## MgScAlO4 in R3m
rigid-ion Morse (force field) results
remark: without LO-TO splitting
highest-frequency Γ mode without LO–TO splitting: 796 cm^-1
observed: MgScAlO4 (alloy, R-3m): highest zone-centre phonon = 840 cm⁻¹ (polarised Raman scattering)

## AlTi3N in No. 221, uniaxial strain ε = +3% along [110]
DFT-PBEsol results
tension-positive uniaxial stress: 3.362 GPa

## BaSnO3 (barium stannate) in No. 74, uniaxial strain ε = +1.6% along [001]
DFT-PBEsol results
a-axis lattice constant: 5.814 Å
unit cell dimension b: 8.216 Å
length of lattice vector c: 5.945 Å
volumetric mass density: 7.110 g/cm^3
mean nearest-neighbor separation: 2.220 Å
min. Sn–1NN distance: 2.060 Å
observed: unstrained BaSnO3 (cubic, Pm-3m): density = 7.24 g/cm³ (298 K)

## SnTiBa2O6 in No. 25, biaxial ε∥ = -2%, (001) plane
rigid-ion Morse (force field) results
remark: doubtful
strain energy per atom: 9.404 meV atom⁻¹
mean in-plane normal stress in the tension-positive convention: -5.818 GPa

## TiBiO3 in No. 160, at 2.5 GPa
DFT-r2SCAN results
average DOS within approximately ±0.2 eV of the Fermi level: 0.568 states/eV per atom

## GaAl2P3 in Cc
PET-MAD-S 1.6+D3(BJ) (machine-learned potential) results
V/N: 20.1 A^3/atom

## VSnS4 in P3m1
PBE+D3(BJ) results
formation enthalpy: -0.67 eV per atom

## Al2WNbN4 in No. 156
PET-MAD-S 1.6 (machine-learned potential) results
elastic constant C44: 89.97 GPa

## PtCoRuSi6 in No. 156
PET-OMat-S (machine-learned potential) results
Voigt–Reuss–Hill shear modulus: 39.34 GPa
VRH-averaged elastic modulus E: 108.9 GPa
elastic constant C11: 204.0 GPa
elastic constant C12: 115.5 GPa
elastic constant C13: 143.0 GPa
elastic constant C33: 202.2 GPa

## ThCd2 in P6/mmm
MACE-MPA-0 (machine-learned potential) results
remark: without LO-TO splitting
highest-frequency Γ mode without LO–TO splitting: 132 cm^-1

## NiAs-type niobium monosulfide, biaxial ε∥ = +1%, (0001) plane
DFT-r2SCAN results
remark: without LO-TO splitting
highest-frequency Γ mode without LO–TO splitting: 374 cm^-1

## ordered W0.75Mo0.25 in No. 166, biaxial ε∥ = +3.6%, (11-20) plane
DFT-r2SCAN results
length of lattice vector c: 2.849 Å
volumetric mass density: 16.22 g/cm^3
mean nearest-neighbor separation: 2.723 Å
min. Mo–1NN distance: 2.723 Å
distance from molybdenum to the furthest atom in its first coordination sphere: 2.849 Å
out-of-plane strain normal to (11-20): -2.940 %

## Bi2NiRu in No. 164
DFT-r2SCAN results
average DOS within approximately ±0.2 eV of the Fermi level: 0.655 states/eV per atom

## ordered Ge0.5Si0.5O2 in No. 216
DFT-PBEsol results
formation enthalpy: -2.20 eV per atom

## GaNi3Li2 in No. 166, biaxial ε∥ = +2%, (10-10) plane
DFT-PBEsol results
V/N: 13.0 A^3/atom

## ordered Sn0.5Si0.5O2 in No. 3, at 3 GPa
DFT-PBEsol results
distance from oxygen to the furthest atom in its first coordination sphere: 1.939 Å
(V − V0)/V0: -18.15 %

## SnBi2Se2S in Imm2
PET-OMat-S (machine-learned potential) results
V/N: 27.1 A^3/atom

## Cd2SnMgO4 in No. 12, at 12 GPa
DFT (LDA) results
remark: doubtful: the gap is so narrow that the bands may be crossed or inverted
calculated electronic band gap: 0.09 eV

## Y3BePS4 in No. 215, fixed BeSc3PS4 cell
DFT-HSE06 results
calculated electronic band gap: 2.45 eV

## ordered ZnS0.5Se0.5 in No. 115
DFT-HSE06 results
calculated electronic band gap: 2.63 eV

## Hg2PBr in No. 160, biaxial ε∥ = +1.5%, (0001) plane
PBE+D3(BJ) results
out-of-plane strain normal to (0001): -0.862 %

## cubic cesium calcium bromide
DFT-r2SCAN results
remark: doubtful
harmonic mean of the directional hole effective masses: 1.388 mₑ

## InAlO3 in C2/m
MACE-MPA-0 (machine-learned potential) results
Voigt–Reuss–Hill shear modulus: 64.91 GPa
VRH-averaged elastic modulus E: 168.9 GPa
Poisson's ratio from the Hill-averaged bulk and shear moduli: 0.301
isotropic aggregate VP: 6.639 km s⁻¹
transverse sound velocity vt of the polycrystalline aggregate: 3.542 km s⁻¹
Debye temperature from elastic constants: 512.0 K

## Co5GdAs2P in No. 63
PBE+U results
magnetic moment: 0.64 μB per atom